Calculated properties

CaCoGe (P4/nmm), at 6 GPa
functional: WC
near-Fermi-level density of states (DOS, window half-width ≈ 0.2 eV): 0.681 states/eV per atom

CuHgGe2P3As (P1)
functional: HSE06
calculated electronic band gap: 0.0 eV

Y6MoO12 (R-3)
functional: r2SCAN
volume: 13 Å³/atom

La4NiO8 (Cmmm)
functional: r2SCAN
formation energy from the elements: -3.1 eV atom⁻¹

Ga2TaSbO8 (Cmmm), at 3 GPa
functional: r2SCAN
volume: 11 Å³/atom

cubic perovskite lanthanum gallium oxide
functional: mBEEF
volume: 12 Å³/atom
expt.: LaGaO3 (Pnma): volume 11.74 Å³/atom (diffraction)

CFN (Imm2), at a pressure of 3 GPa
functional: LDA
calculated electronic band gap: 5.4 eV

Ni9AlSn2 (I4/mmm), I4/mmm ordering, 67% unlike pairs
functional: PET-OMat-S (machine-learned potential)
shear modulus (VRH average): 77.55 GPa
Hill-averaged Young's modulus: 201.7 GPa
frequency of the highest optical mode at Γ in the computed cell: 297.2 cm⁻¹
energy relative to the ordered P4/mmm structure: 9.403 meV atom⁻¹
Poisson's ratio (Voigt–Reuss–Hill average): 0.300
longitudinal wave velocity of the polycrystalline aggregate: 5.536 km/s

LaAlF6 (Fm-3m), -2% [110] uniaxial strain
functional: r2SCAN
strain-induced change in total energy: 0.981 meV atom⁻¹
σ_uniaxial (tensile > 0): -0.874 GPa

Hf2TeSe6 (P-31m)
functional: rev-vdW-DF2
average electron effective mass: 0.97 m0

Ta3Ag2 (I4/mmm)
functional: EAM (force field)
remark: doubtful: it relaxed to a cell whose proportions differ from the given one's by over 8%
shear modulus (VRH average): 46.28 GPa
Hill-averaged Young's modulus: 125.0 GPa
C11: 173.9 GPa
C12: 120.4 GPa
C13: 124.9 GPa
C33: 163.4 GPa

SbS2 (C2/m), -3% (001) biaxial strain
functional: HSE06+D3(BJ)
calculated electronic band gap: 1.8 eV